Within DFT-r2SCAN, Os2Si (Fm-3m) is found to have a V/N of 15 Å^3/atom.
Within DFT-HSE06, Hg3Re2O8S2 (R-3m) is found to have a V/N of 23 Å^3/atom.
ZrIr3B4 (P6_3/m) was studied in DFT-PBE, where its V/N equals 11 Å^3/atom.
Within DFT-r2SCAN, Eu2SiSe4 (P2_1) is found to have a V/N of 27 Å^3/atom.
Within DFT-PBE, Zr2Be (I4/mmm) is found to have a V/N of 19 Å^3/atom.
H2S3Cl3F3 (P1) was studied in r2SCAN+rVV10, where its V/N equals 18 Å^3/atom.
Within DFT-PBEsol, ordered Ba0.5Ca0.5MnO3 (C222_1) is found to have a V/N of 12 Å^3/atom.
Within DFT-r2SCAN, RbLa2AgSe4 (R-3m) is found to have a V/N of 30 Å^3/atom.
W4FeCoB4 (P4/m) was studied in DFT-r2SCAN, where its V/N equals 10 Å^3/atom.
Within DFT-PBE, ThSnTe (I4/mmm) is found to have a V/N of 30 Å^3/atom.
PtSn4 (Ccce) was studied in DFT-PBE, where its V/N equals 25 Å^3/atom. As measured, it has a volume of 23.39 Å³/atom (diffraction).
Within HSEsol, LiBaSb (P-6m2) is found to have a V/N of 31 Å^3/atom. In the lab, LiBaSb (P63/mmc) shows a volume of 31.22 Å³/atom (293 K, diffraction).